DFT results

| formula | symmetry | system | method | remark | result | experiment |
|---|---|---|---|---|---|---|
| PbZrO4 | I41/a | (0 0 1)-oriented surface | band alignment in G0W0 (on r2SCAN's bands) | about 0.8 eV less on a face of like energy | ionisation energy by G0W0 8.27 eV; electron affinity by G0W0 at the most stable face 5.21 eV | - |
| PbAs2O6 | P-31m | (10-11)-oriented surface | band alignment in G0W0 (on r2SCAN's bands) | - | ionisation energy by G0W0 8.32 eV; electron affinity by G0W0 3.65 eV | - |
| Ga3AlO6 | R-3 | (0001) surface | band alignment in G0W0 (on r2SCAN's bands) | - | ionisation energy by G0W0 8.39 eV; electron affinity by G0W0 at the most stable face 2.22 eV | - |
| AgAl3P2Te2 | P-4m2 | (0 0 1)-oriented surface | band alignment in G0W0 (on r2SCAN's bands) | - | ionisation energy by G0W0 4.94 eV; electron affinity by G0W0 at the most stable face 3.36 eV | - |
| ordered Cd0.5Zn0.5Se | P-4m2 | (1 0 0)-oriented surface | band alignment in G0W0 (on r2SCAN's bands) | - | ionisation energy by G0W0 6.75 eV; electron affinity by G0W0 at the most stable face 4.64 eV | - |
| ScSbS3 | Pnma | (0 0 1)-oriented surface | band alignment in G0W0 (on r2SCAN's bands) | - | ionisation energy by G0W0 6.78 eV; electron affinity by G0W0 at the most stable face 4.46 eV | - |
| AsN9 | P21/c | (0 1 1)-oriented surface | band alignment in G0W0 (on r2SCAN's bands) | - | ionisation energy by G0W0 8.60 eV; electron affinity by G0W0 at the most stable face 2.81 eV | - |
| Ge3TeSe2 | P3m1 | (11-20)-oriented surface | band alignment in G0W0 (on r2SCAN's bands) | a learned potential puts a cut that couldn't be used 0.06 J/m² lower | ionisation energy by G0W0 5.17 eV; electron affinity by G0W0 4.41 eV; barrier for holes from GaAs by G0W0 at the most stable face -0.57 eV; limiting barrier from GaAs by G0W0 -0.57 eV; barrier for electrons from GaAs by G0W0 at the most stable face -0.25 eV | - |
| HgAl2Se2 | R-3m | (0001) surface | band alignment in G0W0 (on r2SCAN's bands) | from the mean of two faces 0.3 eV apart | ionisation energy by G0W0 6.67 eV; electron affinity by G0W0 4.15 eV; barrier for holes from GaAs by G0W0 at the most stable face 0.93 eV; limiting barrier from GaAs by G0W0 0.01 eV; barrier for electrons from GaAs by G0W0 at the most stable face 0.01 eV | - |
| Li2Pb5Cl12 | C2/m | (0 0 1)-oriented surface | band alignment in G0W0 (on r2SCAN's bands) | about 0.3 eV more on a face of like energy | ionisation energy by G0W0 7.89 eV; electron affinity by G0W0 at the most stable face 2.90 eV | - |
| βII-Li3VO4 | - | (0 1 0)-oriented surface | band alignment in G0W0 (on r2SCAN's bands) | - | ionisation energy by G0W0 8.11 eV; electron affinity by G0W0 1.12 eV | - |
| ordered In0.875Al0.125P | F-43m | (1 1 0)-oriented surface | band alignment in G0W0 (on r2SCAN's bands) | - | ionisation energy by G0W0 6.09 eV; electron affinity by G0W0 4.34 eV; margin for making hydrogen at pH 7 by G0W0 -0.31 eV; margin for making oxygen at pH 7 by G0W0 0.83 eV; limiting margin for splitting neutral water by G0W0 at the most stable face -0.31 eV | - |
| γ-Ca3(PO4)2 | - | (0001)-oriented surface, atoms: as cut | band alignment in G0W0 (on r2SCAN's bands) | - | ionisation energy by G0W0 5.37 eV; electron affinity by G0W0 -3.63 eV | - |
| CdAlSbTe | R3m | (11-20)-oriented surface | band alignment in G0W0 (on r2SCAN's bands) | - | ionisation energy by G0W0 5.91 eV; electron affinity by G0W0 3.89 eV | - |
| Zn2P2S6 | R-3 | (0001)-oriented surface | band alignment in G0W0 (on r2SCAN's bands) | - | ionisation energy by G0W0 7.28 eV; electron affinity by G0W0 at the most stable face 3.74 eV | - |
| Sr2Ga2O5 | Ima2 | (0 1 0)-oriented surface | band alignment in G0W0 (on r2SCAN's bands) | - | ionisation energy by G0W0 7.69 eV; electron affinity by G0W0 3.53 eV | - |
| Ba2Ta2O7 | Immm | (001) surface | band alignment in G0W0 (on r2SCAN's bands) | - | ionisation energy by G0W0 5.88 eV; electron affinity by G0W0 at the most stable face 1.77 eV | - |
| Ga(SH)S | Pca21 | (010) surface, atoms: as cut | band alignment in G0W0 (on r2SCAN's bands) | - | ionisation energy by G0W0 7.05 eV; electron affinity by G0W0 2.90 eV | - |
| PrGaO3 | Pnma | (1 0 0)-oriented surface | band alignment in G0W0 (on r2SCAN's bands) | about 0.7 eV less on a face of like energy; 4f levels left out | ionisation energy by G0W0 8.16 eV; electron affinity by G0W0 2.09 eV; barrier for holes from rutile TiO2 by G0W0 -0.01 eV; limiting barrier from rutile TiO2 by G0W0 -0.01 eV | - |
| CdSiAsP | I212121 | (1 1 0)-oriented surface | band alignment in G0W0 (on r2SCAN's bands) | - | ionisation energy by G0W0 5.97 eV; electron affinity by G0W0 4.02 eV; margin for making hydrogen at pH 7 by G0W0 0.01 eV; margin for making oxygen at pH 7 by G0W0 0.72 eV; limiting margin for splitting neutral water by G0W0 at the most stable face 0.01 eV | - |
| cubic SrTiO3 | Pm-3m | (1 1 0)-oriented surface | band alignment in G0W0 (on r2SCAN's bands) | - | ionisation energy by G0W0 7.25 eV; electron affinity by G0W0 at the most stable face 3.62 eV | SrTiO3 (Pm-3m): electron affinity 3.9 eV; SrTiO3 (cubic perovskite, Pm-3m): ionisation energy 7.5 eV ((001) face, photoelectron spectroscopy) |
| BaCd(SeO3)2 | Pnma | (001) surface | G₀W₀@r2SCAN, with the vacuum from r2SCAN | - | ionisation energy by G0W0 7.56 eV; electron affinity by G0W0 1.83 eV | - |
| Zn2SnO4 | Pbam | (0 1 0)-oriented surface | band alignment in G0W0 (on r2SCAN's bands) | - | ionisation energy by G0W0 7.92 eV; electron affinity by G0W0 at the most stable face 4.42 eV | Zn2SnO4 (Fd-3m): ionisation energy 7.94 eV, electron affinity 4.1 eV |
| GeS2 | P63mc | (0001)-oriented surface | band alignment in G0W0 (on r2SCAN's bands) | - | ionisation energy by G0W0 7.24 eV; electron affinity by G0W0 at the most stable face 5.89 eV | - |
| CdZn4S5 | P3m1 | (11-20) surface | band alignment in G0W0 (on r2SCAN's bands) | - | ionisation energy by G0W0 6.88 eV; electron affinity by G0W0 at the most stable face 4.02 eV | - |
| β-Sr2SiO4 | - | (0 0 1)-oriented surface | band alignment in G0W0 (on r2SCAN's bands) | about 1.3 eV more on a face of like energy | ionisation energy by G0W0 6.19 eV; electron affinity by G0W0 at the most stable face -1.40 eV | - |
| Al2SiTe | I-42d | (110) surface, atoms: as cut | band alignment in G0W0 (on r2SCAN's bands) | - | ionisation energy by G0W0 5.66 eV; electron affinity by G0W0 3.84 eV | - |
| CdZn3Te4 | P-43m | (110) surface, atoms: as cut | band alignment in G0W0 (on r2SCAN's bands) | - | ionisation energy by G0W0 5.93 eV; electron affinity by G0W0 3.65 eV | - |
| LiSi2N3 | Cmc21 | (1 1 0)-oriented surface | band alignment in G0W0 (on r2SCAN's bands) | - | ionisation energy by G0W0 7.13 eV; electron affinity by G0W0 at the most stable face -0.30 eV | - |
| tetradymite (Bi2Te2S) | - | (0001)-oriented surface | band alignment in G0W0 (on r2SCAN's bands) | - | ionisation energy by G0W0 5.66 eV; electron affinity by G0W0 at the most stable face 4.93 eV | - |
| HgInPSe | R3m | (11-20)-oriented surface | band alignment in G0W0 (on r2SCAN's bands) | - | ionisation energy by G0W0 5.97 eV; electron affinity by G0W0 at the most stable face 5.38 eV | - |
| ordered Mg0.25Cd0.25Zn0.5S | I-42m | (1 1 0)-oriented surface | band alignment in G0W0 (on r2SCAN's bands) | from the mean of two faces 0.5 eV apart | ionisation energy by G0W0 7.54 eV; margin for making oxygen at pH 7 by G0W0 2.28 eV | - |